{"compound": "Sn2FeNbO6", "space_group": "Amm2", "method": "DFT-PBE", "net magnetization [μB/atom]": 0.50}
{"compound": "W2Mo2STe7", "space_group": "Pm", "method": "DFT-r2SCAN", "remark": "doubtful: it includes the strain energy of another functional's geometry", "ΔEf [eV atom⁻¹]": -0.26}
{"compound": "LaNbO4", "space_group": "Cmmm", "method": "DFT-PBEsol", "electron band mass [m0]": 0.76}
{"compound": "LaNaO6Ti2", "space_group": "P4/mmm", "system": "under biaxial strain of +2% in the (110) plane", "method": "DFT-r2SCAN", "a [Å]": 3.878, "lattice parameter c [Å]": 7.983, "calculated density [g cm⁻³]": 4.895, "average nearest-neighbor distance [Å]": 2.100, "minimum first-shell distance around Na [Å]": 2.694, "maximum first-shell bond length around sodium [Å]": 2.879}
{"compound": "Au2Sc", "space_group": "Fd-3m", "method": "DFT-r2SCAN", "lowest Γ-point phonon frequency excluding acoustic modes (imaginary reported as negative) [cm⁻¹]": -59.02}
{"compound": "CdHgSTe", "space_group": "P3m1", "system": "under biaxial strain of +1% in the (0001) plane", "method": "PET-OMat-S (machine-learned potential)", "volume [Å^3/atom]": 31.9}
{"compound": "KSrCO3F", "space_group": "P-6m2", "system": "+1.5% uniaxial strain along [0001]", "method": "DFT-r2SCAN", "volume [Å^3/atom]": 16.2, "experiment": "unstrained KSrCO3F (P-6m2): volume 16.07 Å³/atom (293 K, diffraction)"}
{"compound": "Cu4InGa3O8", "space_group": "P-3m1", "system": "+1% biaxial strain in the (10-10) plane", "method": "DFT-PBEsol", "E(ε) − E(0) [meV atom⁻¹]": 2.291, "avg. in-plane stress (+ = tension) [GPa]": 3.372}
{"compound": "Ge6SeTe5", "space_group": "Cm", "system": "under biaxial strain of +2% in the (001) plane", "method": "PET-OMat-S (machine-learned potential)", "volume [Å^3/atom]": 28.3}
{"compound": "ThNi2P2", "space_group": "P4/nmm", "system": "+2.25% biaxial strain in the (100) plane, other dimensions held", "method": "DFT-r2SCAN", "density of electronic states g(E) within roughly 0.2 eV on either side of the Fermi level [states/eV per atom]": 0.430, "E(ε) − E(0) [meV atom⁻¹]": 16.86, "avg. in-plane stress (+ = tension) [GPa]": 7.489}
{"compound": "Ag4Y3", "space_group": "R-3", "method": "PET-OMat-S (machine-learned potential)", "ΔEf [eV atom⁻¹]": -0.33}
{"compound": "BrGe2P", "system": "ultrathin sheet, uniaxial ε = -2.4% along the shortest lattice translation", "method": "HSE06@PBE", "computed VBM–CBM gap [eV]": 1.60}